DFT results

formula  symmetry  functional  calculated minimum direct band gap [eV]  lab value
ordered In0.5Ga0.5N  P3m1  GW (G0W0@PBE)  0.694  In0.5Ga0.5N (alloy, wurtzite, P63mc): band gap 1.75 eV (film, 295 K, optical absorption)